crystal	symmetry	case	method	remark	average volume per atom [Å^3/atom]	measured
tetragonal Al5PSb4	I-4	(001) biaxial strain, ε = +2.4%	LAK	-	29.2	-
tetragonal AgCuMgSnTe4	I-4	under uniaxial strain of -2% in the [001] direction	DFT (LDA)	-	30.4	-
cubic gold(I) sulfide (Au2S)	Pn-3m	under uniaxial strain of +0.8% in the [111] direction	DFT-HSE06	-	24.9	unstrained Au2S (Pn-3m): volume 21.09 Å³/atom (diffraction)
wurtzite beryllium oxide	-	-	DFT-HSE06	-	6.8	volume 6.90 Å³/atom (diffraction)
chalcopyrite copper aluminum disulfide	-	under uniaxial strain of +1% in the [001] direction	PBEsol+D3(BJ)+U	-	17.6	unstrained CuAlS2 (I-42d): volume 18.57 Å³/atom (diffraction)
tetragonal SrNi2As2 (strontium nickel arsenide)	I4/mmm	-	optB86b-vdW	-	17.7	-
Mg2Y3Ag	P4/mmm	-	r2SCAN+D3(BJ)-ATM	-	25.9	-
Ta2Si	P-3m1	-3% biaxial strain in the (10-10) plane	rVV10	-	17.8	-
monoclinic Ni-Ag compound Ni2Ag5	C2/m	-	DFT-PBEsol	-	14.8	-
Zr4PbGe	Imma	-	DFT-PBEsol	-	21.3	-
NbAlN2	P3m1	-	HISS+SOC	-	11.7	-
hexagonal Ru-Cu compound Ru5Cu3	P-6m2	-	PET-OMAD-S (machine-learned potential)	-	12.8	-
rhombohedral Sn2TiSe6 (tin titanium selenide)	R-3	-	DFT (LDA)	doubtful: it relaxed to a cell whose proportions differ from the given one's by over 8%	23.2	-
tetragonal RbLiWO4 (rubidium lithium tungsten oxide)	I-4	-	DFT-r2SCAN	-	18.6	-
rhombohedral Hf5C2Ge2Sn	R3m	-	optB88-vdW	-	20.9	-
Ti2ZnN MAX phase	-	(0001) biaxial strain, ε = -1%	DFT-r2SCAN	-	12.8	-
tetragonal Ba2ScAgO4 (barium scandium silver oxide)	P4/mmm	-	DFT-HSE06	-	17.9	-
tetragonal Ca-Pt-Ga-Al compound CaPtGaAl2	I4mm	-	SCAN+rVV10	-	18.8	-
monoclinic Ta-Ni compound Ta5Ni	P2/m	-	SG4	-	16.5	-
monoclinic Sr2HfZrP4 (strontium hafnium zirconium phosphide)	P2/m	-	DFT-r2SCAN	-	22.9	-
rhombohedral LiYTe2 (lithium yttrium telluride)	R-3m	-	DFT-r2SCAN	-	29.0	-
orthorhombic Ta-Ru-Fe-Zn compound TaRuFeZn	Imm2	-	PET-OMat-S (machine-learned potential)	-	14.0	-
orthorhombic Hf-Ti-In compound Hf3Ti2In	Cmmm	6 GPa	MS-PBEl	-	19.2	-
tetragonal MgNa2SiSe4	I-42m	-	HISS+SOC	-	27.3	-